Computed values

1. orthorhombic lutetium oxysulfide (Pnma, orthorhombic): r²SCAN average volume per atom 15.4 Å^3/atom
2. orthorhombic YZn₃ (Pnma, orthorhombic): PBE average volume per atom 18.5 Å^3/atom [observed: volume 18.62 Å³/atom (diffraction)]
3. cubic SnTc₂U (Fm3̄m, cubic): PBE average volume per atom 18.4 Å^3/atom
4. rhombohedral As₃CaCu₃Mg₂ (R3m, rhombohedral): HSE06 average volume per atom 18.7 Å^3/atom
5. Mg3Ni4O8 (R-3m): PBE+U average volume per atom 10.0 Å^3/atom
6. orthorhombic F₄GaLi (Cmmm, orthorhombic): r²SCAN average volume per atom 10.4 Å^3/atom
7. monoclinic CoO₄V (Cc, monoclinic), spin-unpolarized: r2SCAN+U average volume per atom 9.3 Å^3/atom
8. monoclinic iodine pentoxide (P2₁/c, monoclinic): r2SCAN+rVV10 average volume per atom 15.0 Å^3/atom
9. orthorhombic CuNi₆O₈ (Immm, orthorhombic): r²SCAN average volume per atom 9.4 Å^3/atom
10. TlAuS (Pnma): r2SCAN+rVV10 average volume per atom 23.7 Å^3/atom
11. monoclinic Ac₃Fe₄LaO₁₂ (Pm, monoclinic): r2SCAN+U average volume per atom 12.6 Å^3/atom
12. CuFeCl4 (P-42c): r2SCAN+U average volume per atom 24.9 Å^3/atom